Simulation summary

| Formula | Symmetry | Case | Method | Remark | Result | measured |
|---|---|---|---|---|---|---|
| TaMo2B2 | Cmmm, No. 65 | - | r²SCAN | - | incompressibility 302 GPa | - |
| tetraarsenic trisulfide | Pnma, No. 62 | interstitial hydrogen | r2SCAN+rVV10, against HSE06's band edges | relaxed again to a volume 9% larger than its try's | trap depth of the deepest defect level, relative to the nearest band edge 1.32 eV; donor ionization energy 1.32 eV; acceptor energy level E_A measured from the top of the valence band 1.47 eV; formation energy of H_i⁺ at the VBM 0.32 eV | - |
| K2Ba8O8(O2) | P1 | - | r2SCAN+rVV10 | - | formation enthalpy -2.43 eV/atom | - |
| Ti7MoN8 | Fm-3m, No. 225 | - | PBEsol | - | formation enthalpy -1.73 eV/atom | - |
| NpPd3 | Pm-3m | - | r²SCAN | - | max. atomic moment 3.23 μB; saturation magnetization 0.00 T; absolute value of the spin polarization at E_F 0.00 %; energy advantage of parallel spin alignment over the best alternative arrangement -31 meV per magnetic atom | ordered moment = 2 μB (for Np, 4.2 K) |
| Sb14Te13S8 | R-3 | start: r²SCAN | GW (G0W0 from r2SCAN) | - | calculated energy gap 0.49 eV | - |
| Gd11LuAl20O48 | F222 | - | r²SCAN | - | formation enthalpy -3.52 eV/atom | - |
| Al31WO48 | R3, No. 146 | - | r²SCAN | - | modulus of rigidity 155 GPa; E-modulus 386 GPa | - |
| FeZn7 | Pm-3, No. 200 | - | r²SCAN | - | ρ 7.44 g/cm³; ΔE vs. competing phases 162 meV/atom; cohesive energy (E_coh) 1.72 eV/atom; D(E_F) 0.42 per eV per atom | FeZn7 (δ1, P63/mmc): density = 7.25 g/cm³ |
| CaPd6Bi | P4/mmm, No. 123 | - | revTPSS | - | net magnetization 0.00 Bohr magnetons per atom | - |
| LiGeSbSe3 | P2_1/c, No. 14 | - | r2SCAN+rVV10 | - | net magnetization 0.00 Bohr magnetons per atom | - |
| Ti5Ga3 | I4/mcm | - | r²SCAN | the magnetic order is undecided | net magnetization 0.00 Bohr magnetons per atom | - |
| ordered Hg0.25Zn0.75Te | Pmn2_1, No. 31 | - | r²SCAN | - | formation enthalpy -0.47 eV/atom | - |
| Y7HgZr8N16 | P-1, No. 2 | - | PBEsol | - | net magnetization 0.00 Bohr magnetons per atom | - |
| PbCu2SiS4 | P3_221, No. 154 | - | r²SCAN | - | volume per atom 20.0 Å³ per atom | - |
| CsSnS3 | P-1, No. 2 | - | r2SCAN+rVV10 | - | volume per atom 30.2 Å³ per atom | - |
| Ba5Nb4O15 | P-3m1, No. 164 | - | HSE06 | - | calculated E_g^dir 4.26 eV; calculated electronic band gap E_g with SOC included 4.23 eV; ρ 6.28 g/cm³; ΔE vs. competing phases -21 meV/atom | smallest direct gap = 3.9 eV (powder, diffuse reflectance), band gap = 3.59 eV (powder, UV-vis diffuse reflectance) |
| V4C3 | Cmmm, No. 65 | - | r²SCAN | - | formation enthalpy -0.58 eV/atom | - |
| Ba3Ga4O9 | R-3m, No. 166 | (0001) face | r²SCAN | - | surface energy per unit area 0.58 J/m^2 | - |
| tetragonal silicon(IV) sulfide | I-42d, No. 122 | nickel substituting for silicon | r2SCAN, against HSE06's band edges | - | donor ionization energy 3.69 eV; acceptor energy level E_A measured from the top of the valence band 1.38 eV; trap depth of the deepest defect level, relative to the nearest band edge 1.62 eV | - |
| ScNbNi2Sn2 | R3m, No. 160 | - | r2SCAN+rVV10 | - | volume per atom 18.1 Å³ per atom | - |
| Ti2TcCo | Fm-3m | - | r²SCAN | - | max. atomic moment 1.01 μB; saturation magnetization 0.00 T; absolute value of the spin polarization at E_F 0.00 %; energy advantage of parallel spin alignment over the best alternative arrangement -28 meV per magnetic atom | - |
| Ti5NbC3 | C2/m | - | r²SCAN | - | formation enthalpy -0.69 eV/atom | - |
| Ag2BeSnS4 | I-42m, No. 121 | - | HSE06 with spin-orbit coupling where it matters, averaged at 300 K, over all directions | - | average hole effective mass (HSE06) 0.88 m₀ | - |